Simulation summary

## orthorhombic Cu2SiS3 in Cmc21
PBE0-1/3 results
volume: 17.8 Å³/atom

## NbAu3 in P4/nmm
HSE06 results
calculated band gap: 0.00 eV

## trigonal Al2Hg2ScBa in P-3m1
SevenNet-l3i5 (machine-learned potential) results
volume: 25.9 Å³/atom

## MgHgS2 in P-4m2
PBEsol results
hole mass (harmonic mean over directions): 0.337 m_e
shear modulus (Hill average): 16.45 GPa
Young's modulus (Hill average): 45.12 GPa
elastic constant C11: 89.55 GPa
elastic constant C12: 38.78 GPa

## rhombohedral CrRbS2 in R3m, under biaxial strain of -1% in the (10-10) plane
PBEsol0 results
largest spin moment on one atom: 3.006 μB
energy relative to the unstrained cell: 1.773 meV/atom
mean in-plane stress, positive in tension: -1.380 GPa

## tetragonal Nb2S in P4/nmm, +2% [110] uniaxial strain
HSE06+D3(BJ) results
calculated band gap: 0.00 eV

## CaInCl3 in Cmcm
optB88-vdW results
volume: 28.2 Å³/atom

## triclinic GaNaGeSeS3 in P1
r2SCAN results
volume: 25.1 Å³/atom

## monoclinic ordered Ga0.25Al0.75N in C2/m, at 4 GPa
LDA results
calculated smallest direct gap: 3.425 eV
experiment: Ga0.25Al0.75N (alloy, P63mc): band gap 5.2 eV (film, doped, 295 K, photoluminescence)

## tetragonal ZnLa2Ca in P4/mmm
r2SCAN results
formation energy: -0.14 eV/atom

## orthorhombic IrPd5Mo2 in Amm2
r2SCAN results
longest distance from Mo to its first shell of neighbours: 2.789 Å

## trigonal LiGeP in P3m1
LDA results
formation energy: -0.30 eV/atom

## trigonal AlGaInP3 in P3m1, under biaxial strain of +1% in the (0001) plane
GFN1-xTB (tight binding) results
volume: 23.5 Å³/atom

## tetragonal Li7O2Cl3 in I4/mmm
HSE06 results
calculated smallest direct gap: 6.866 eV

## rhombohedral YLaSbTe in R3m
r2SCAN results
resistivity times mean free path, ρλ (in the basal plane): 21.66 10⁻¹⁶ Ω m²
resistivity times mean free path, ρλ (along c): 20.25 10⁻¹⁶ Ω m²

## tetragonal AlPd2Nb in P4/mmm, at 4 GPa
HISS results
density of states within about 0.2 eV of the Fermi level: 0.433 states/eV per atom
mean Fermi velocity: 6.118 10⁵ m/s

## YPd2As2 in P-3m1, on the lattice of YCu2As2
PBEsol results
density of states within about 0.2 eV of the Fermi level: 0.501 states/eV per atom
Drude plasma energy (mean over directions): 4.822 eV
Drude plasma energy (in the basal plane): 4.677 eV
Drude plasma energy (along c): 5.101 eV
resistivity times mean free path, ρλ (mean over directions): 12.71 10⁻¹⁶ Ω m²
resistivity times mean free path, ρλ (in the basal plane): 13.67 10⁻¹⁶ Ω m²

## trigonal ordered Hf0.75Ti0.25Se1.25Te0.75 in P3m1, at 8 GPa
BEEF-vdW results
density of states within about 0.4 eV of the Fermi level: 0.315 states/eV per atom

## orthorhombic Ga3Hf in Fmmm
HSE06 results
calculated band gap: 0.00 eV

## La2PtAl3 in R-3m
PBEsol results
remark: without LO-TO splitting
highest zone-center phonon: 320 cm-1

## ZrTaIr6 in P4/mmm
PET-MAD-S 1.6 (machine-learned potential) results
bulk modulus: 252 GPa

## monoclinic CuBTeSe in Cc
r2SCAN results
transverse speed of sound in a polycrystal: 2.856 km/s
elastic Debye temperature: 352.8 K

## CsCl-type LaIn in Pm-3m
r2SCAN results
remark: without LO-TO splitting
highest zone-center phonon: 100 cm-1

## trigonal Al2GaN3 in P-3m1, -1% [11-20] uniaxial strain
r2SCAN results
lattice constant a: 2.897 Å
lattice constant c: 7.113 Å
density: 5.356 g/cm³
mean distance to the nearest neighbour: 2.027 Å
shortest distance from Ga to its first shell of neighbours: 2.077 Å
longest distance from Ga to its first shell of neighbours: 2.098 Å

## tetragonal ZnSr2Te2F2 in P-4m2
SevenNet-l3i5 (machine-learned potential) results
volume: 24.8 Å³/atom

## In5P2AsSb2 in R3m
PET-MAD-S 1.6 (machine-learned potential) results
elastic constant C44: 22.28 GPa
Poisson's ratio (Hill average): 0.299
Vickers hardness (empirical estimate): 3.677 GPa
longitudinal speed of sound in a polycrystal: 3.994 km/s
transverse speed of sound in a polycrystal: 2.138 km/s
elastic Debye temperature: 229.4 K

## trigonal V2TiBaO8 in P-3m1
HSE06 results
calculated smallest direct gap: 3.805 eV

## α-cristobalite silicon dioxide in P41212, +3% [001] uniaxial strain
r2SCAN results
energy relative to the unstrained cell: 1.766 meV/atom
uniaxial stress, positive in tension: 1.299 GPa

## orthorhombic Ga3AgSc2 in Pmm2, at 4 GPa
PBEsol results
volume: 16.9 Å³/atom

## orthorhombic Al2Ta3Zr in Fmm2, cell parameters taken from ZrTa3Ga2
HISS results
calculated band gap: 0.00 eV

## Sc2GeO5 in Cmc21
MACE-MPA-0 (machine-learned potential) results
formation energy: -2.92 eV/atom

## In2Ga2AsSbP2 in Pm, at 1 GPa
PBEsol results
volume: 24.9 Å³/atom